Computed values

compound  symmetry  case  theory  result  measured
Sc2SiSe  Cmcm  -  DFT-r2SCAN  ΔEf -1.38 eV per atom  -
CrZrTaC3  Imm2  -  DFT-PBEsol  unit cell dimension a 3.145 Å; cell length b 4.474 Å; c-axis lattice parameter 9.246 Å; D_calc 9.197 g/cm^3; average nearest-neighbor distance ⟨dNN⟩ 2.168 Å; mean interatomic distance between zirconium and its 6 nearest neighbouring atoms 2.257 Å  -
Pt6AgAu  P4/mmm  SL with (m, n) = (1, 1)  DFT-r2SCAN  D_calc 19.45 g/cm^3; average nearest-neighbor distance ⟨dNN⟩ 2.806 Å; unit cell dimension a 3.986 Å; c-axis lattice parameter 7.924 Å; mean interatomic distance between silver and its 12 nearest neighbouring atoms 2.807 Å; mean interatomic distance between gold and its 12 nearest neighbouring atoms 2.819 Å  -
Ti4ZnRh  P4/nmm  SL with (m, n) = (2, 2)  DFT-r2SCAN  density of states within about 0.4 eV of the Fermi energy 0.644 states/eV per atom  -
Cr3Sn  Pm-3n  -  DFT-HSE06  calculated band gap 0.00 eV  -
AgAu  Pmma  SL with (m, n) = (3, 3)  EAM (force field)  shear modulus (VRH average) 30.72 GPa; polycrystalline Young's modulus (Hill) 84.90 GPa; VRH Poisson's ratio 0.382; isotropic aggregate VP 3.288 km s⁻¹; isotropic aggregate VS 1.437 km s⁻¹; elastic Debye temperature θD 187.8 K  -
Sr3NBi  P63/mmc  -  DFT-r2SCAN  calculated band gap 0.72 eV  Sr3NBi (Pm-3m): optical gap 0.89 eV (at an unstated temperature, by diffuse reflectance, on a powder)
Hf2Zr2C  P4mm  SL with (m, n) = (2, 2)  PET-OMAD-S (machine-learned potential)  shear modulus (VRH average) 61.73 GPa; polycrystalline Young's modulus (Hill) 159.6 GPa; VRH Poisson's ratio 0.293; isotropic aggregate VP 4.641 km s⁻¹; isotropic aggregate VS 2.513 km s⁻¹; elastic Debye temperature θD 314.4 K  -
AuAlSn  P42/mmc  SL with (m, n) = (1, 1)  WC  bulk elastic modulus 85 GPa  -
Nb2NiPt  Pmm2  SL with (m, n) = (3, 3)  DFT-r2SCAN  ΔEf -0.39 eV per atom  -
PuGaSn  P6/mmm  SL with (m, n) = (1, 1)  DFT-PBEsol  ΔEf -0.35 eV per atom  -
CrMoP2  P-3m1  SL with (m, n) = (1, 1)  RPA@r²SCAN  ΔEf -0.56 eV per atom  -